zinc-blende InN (biaxial ε_∥ = -1.6%, (001) plane) was studied in DFT (PBE) (remark: without LO-TO splitting), where its ω_max(Γ) equals 452 cm-1. Experiment gives InN (F-43m) a highest zone-centre phonon of 457 cm⁻¹ (film, Raman scattering).
Within DFT (PBE), PtNi (R-3m, #166) (biaxial ε_∥ = -1%, (0001) plane) (remark: doubtful) is found to have a strain energy E_s of 3.816 meV per atom.
NiFeTa6 (Pm-3, #200) was studied in SevenNet-l3i5 (machine-learned potential), where its isotropic aggregate V_P equals 4.509 km s⁻¹, its transverse wave speed c_T in a polycrystalline solid equals 2.114 km s⁻¹ and its Θ_D (elastic) equals 276.7 K.
PdCoBaAs2 (I-4m2, #119) was studied in DFT (PBEsol) (remark: not the ground state), where its atomic volume equals 20.5 A^3/atom.